DFT results

AgPdY2 (Fm-3m, #225) by PBEsol -> cell volume per atom 22 Å³/atom
θ-Al2O3 (C2/m), at 1.5 GPa by PET-OMAD-S (machine-learned potential) -> cell volume per atom 9 Å³/atom [measured: Al2O3 (C2/m) at ambient pressure: volume = 9.37 Å³/atom (diffraction)]
rocksalt AlN, +1% biaxial strain in the (001) plane by PBEsol -> cell volume per atom 8 Å³/atom [measured: unstrained AlN (P63mc): volume = 10.43 Å³/atom (diffraction)]
CsIO3 (R3m, #160) by HSE06 -> cell volume per atom 21 Å³/atom [measured: volume = 20.37 Å³/atom (296 K, diffraction)]
SnMgPb2Te4 (R3m, #160), +1% biaxial strain in the (11-20) plane by CHGNet 0.3.0 (machine-learned potential) -> cell volume per atom 33 Å³/atom
Al2In4As3Sb3 (P3m1, #156) by Hartree-Fock+SOC -> cell volume per atom 31 Å³/atom
SiSn (Pmma, #51), at 2 GPa by r2SCAN -> cell volume per atom 26 Å³/atom
ZnMgSSe (R3m, #160), +3% biaxial strain in the (10-10) plane by r2SCAN -> cell volume per atom 24 Å³/atom
GaAlS2Se (Cm), -1.2% uniaxial strain along [010] by PET-OMAD-S (machine-learned potential) -> cell volume per atom 22 Å³/atom
PdV (Pmma, #51), +1.5% uniaxial strain along [100] by rev-vdW-DF2 -> cell volume per atom 14 Å³/atom
Sc2SeTe (R-3m, #166) by PET-OMat-S (machine-learned potential) -> cell volume per atom 23 Å³/atom
wurtzite CdO by PBEsol -> cell volume per atom 16 Å³/atom [measured: CdO (Fm-3m): volume = 12.94 Å³/atom (diffraction)]
Sn3SeS5 (P3m1, #156), +1.5% biaxial strain in the (0001) plane by rVV10 -> cell volume per atom 24 Å³/atom
Al5Ni (I4/mcm, #140) by r2SCAN -> cell volume per atom 15 Å³/atom
GaHgS2 (I4/mcm, #140) by HSE06 -> cell volume per atom 23 Å³/atom
CuNa2RbS2 (I4/mmm, #139) by PBEsol -> cell volume per atom 27 Å³/atom
V6CuNi (Pm-3) by r2SCAN+SOC -> cell volume per atom 13 Å³/atom
TiZr3Mg2O10 (Cm, #8) by SevenNet-0+D3(BJ) (machine-learned potential) -> cell volume per atom 13 Å³/atom
ZrTl2Cl4IBr (Cm, #8) by PET-OMat-S (machine-learned potential) -> cell volume per atom 36 Å³/atom
Hf2N2S (Immm), -1.2% uniaxial strain along [010] by PET-OMat-S (machine-learned potential) -> cell volume per atom 17 Å³/atom
AlZnPtRu (F-43m, #216) by PBEsol -> cell volume per atom 13 Å³/atom
Pd2Ge (I4/mmm, #139) by LDA -> cell volume per atom 16 Å³/atom
SnTi3 (Pm-3m, #221), +1.6% biaxial strain in the (001) plane by PET-OMat-S (machine-learned potential) -> cell volume per atom 18 Å³/atom
InCu3Au2 (P-62m, #189) by AM05 -> cell volume per atom 15 Å³/atom